Calculated properties

According to DFT-LDA, a two-dimensional crystal of InSbSeTe$_{2}$ (space group R3m) (2 monolayers) has an ionization potential of 5.26 eV.

At the PBE+D3(BJ) level, β-silicon nitride (0001) (7.3 Å thick film) shows an ionization potential of 5.97 eV.

According to DFT (PBE), Sc$_{4}$InN$_{5}$ (100) (space group I4/m) (14.4 Å thick film) has an ionization potential of 3.88 eV.

According to DFT (r2SCAN), zirconium silicate (110) (space group I4$_{1}$/amd) (7.0 Å thick film) has an ionization potential of 8.10 eV.

At the DFT (PBEsol) level, Si$_{4}$C (100) (space group I$\bar{4}$m2) (3.5 Å thick film) shows an ionization potential of 4.59 eV.

At the DFT (PBE) level, the (111) facet of diamond (carbon) (H-capped slab of thickness 10.3 Å) shows an ionization potential of 3.59 eV.

At the DFT-LDA level, alpha-tin (001) (H-capped slab of thickness 9.8 Å) shows an ionization potential of 4.87 eV.

According to RPBE, the (110) facet of sinoite (disilicon dinitride oxide) (9.4 Å thick film) has an ionization potential of 6.56 eV.

At the DFT (r2SCAN) level, a two-dimensional crystal of InGaSe$_{2}$ (remark: doubtful) shows an ionization potential of 6.04 eV.

According to DFT (PBEsol), GeSiCSn (11$\bar{2}$0) (space group R3m) (7.5 Å thick film) has an ionization potential of 4.47 eV.

At the DFT-LDA level, the (11-20) surface of VSiC2 (space group P3m1) (7.8 Å film) shows an ionization potential of 4.67 eV.

According to DFT (PBE), hafnium titanate (001) (space group P2$_{1}$) (10.2 Å thick film) has an ionization potential of 3.93 eV.

At the PBEsol+D3(BJ) level, In$_{3}$Al$_{2}$P$_{4}$As (11$\bar{2}$0) (space group R3m) (6.1 Å thick film) shows an ionization potential of 5.26 eV.

According to hybrid DFT (HSE06), aluminum antimonide (110) (17.6 Å thick film) has an ionization potential of 5.26 eV. Experimentally, the (110) surface of AlSb (F-43m) has an ionisation energy of 5.22 eV ((110) face).

According to RPBE, SnGeO$_{4}$ (001) (space group P2$_{1}$/c) (7.4 Å thick film) has an ionization potential of 7.06 eV.

According to PW91, a sheet of GeBi2Te4 (space group R3m) (1 layer) (remark: doubtful) has an ionization potential of 5.33 eV.

According to DFT-LDA, MgZnO$_{2}$ (10$\bar{1}$0) (space group R$\bar{3}$m) (5.2 Å thick film) has an ionization potential of 4.38 eV.

At the PBEsol+D3 level, a sheet of In2GaSe2S (space group Cm) (1 layer) (remark: doubtful) shows an ionization potential of 5.93 eV.

At the DFT-LDA level, the (0001) surface of layered hexagonal AlN (space group P63/mmc) (6.3 Å film) shows an ionization potential of 5.74 eV. When AlN (P63mc) is measured, the ionisation energy is 9.5 eV (air-exposed epitaxial film, unchanged after sputter and anneal, synchrotron ARUPS).

At the DFT (PBEsol) level, the neutral Te vacancy (site 2 of 3) in a sheet of Bi$_{4}$SeTe$_{5}$ (calculated in a cell of 20 atoms) (remark: doubtful) shows an ionization potential of 4.89 eV.

At the DFT (PBE) level, the neutral Se vacancy in a sheet of Sb$_{2}$SeTe$_{2}$ (calculated in a cell of 35 atoms) (remark: doubtful) shows an ionization potential of 4.64 eV.

At the hybrid DFT (HSE06) level, the (11-20) surface of Ba2ScTaS6 (space group R-3) (7.1 Å film) shows an ionization potential of 6.53 eV.

According to DFT (PBE), the (11-20) surface of Ga5P2As3 (space group R3m) (3.9 Å film) has an ionization potential of 5.24 eV.

According to PBEsol+SOC, a two-dimensional crystal of Ga$_{2}$SSe (remark: doubtful) has an ionization potential of 6.08 eV.

At the DFT (r2SCAN) level, the (11-20) surface of In3P2As (space group P3m1) (4.3 Å film) shows an ionization potential of 5.51 eV.

At the hybrid DFT (HSE06) level, Th$_{2}$CeO$_{6}$ (001) (space group Immm) (11.7 Å thick film) shows an ionization potential of 5.27 eV.

At the DFT (PBE) level, InGa$_{2}$AlSb$_{4}$ (11$\bar{2}$0) (space group R3m) (4.4 Å thick film) shows an ionization potential of 4.86 eV.

At the HSE06@PBE level, 4H-silicon carbide (10$\bar{1}$0) (space group P6$_{3}$mc) (H-capped slab of thickness 5.4 Å) shows an ionization potential of 5.72 eV.

According to vdW-DF, a two-dimensional crystal of WMoS$_{2}$Se$_{2}$ (space group Pm) (2 monolayers) (remark: doubtful) has an ionization potential of 5.81 eV.

According to vdW-DF-cx, LiAgSe (100) (space group P2$_{1}$) (4.1 Å thick film) has an ionization potential of 4.06 eV.

According to DFT (PBE), the (11-20) surface of CaGa2GeTe (space group P63mc) (4.2 Å film) has an ionization potential of 4.24 eV.

At the hybrid DFT (HSE06) level, a sheet of ZrSSe shows an ionization potential of 6.43 eV.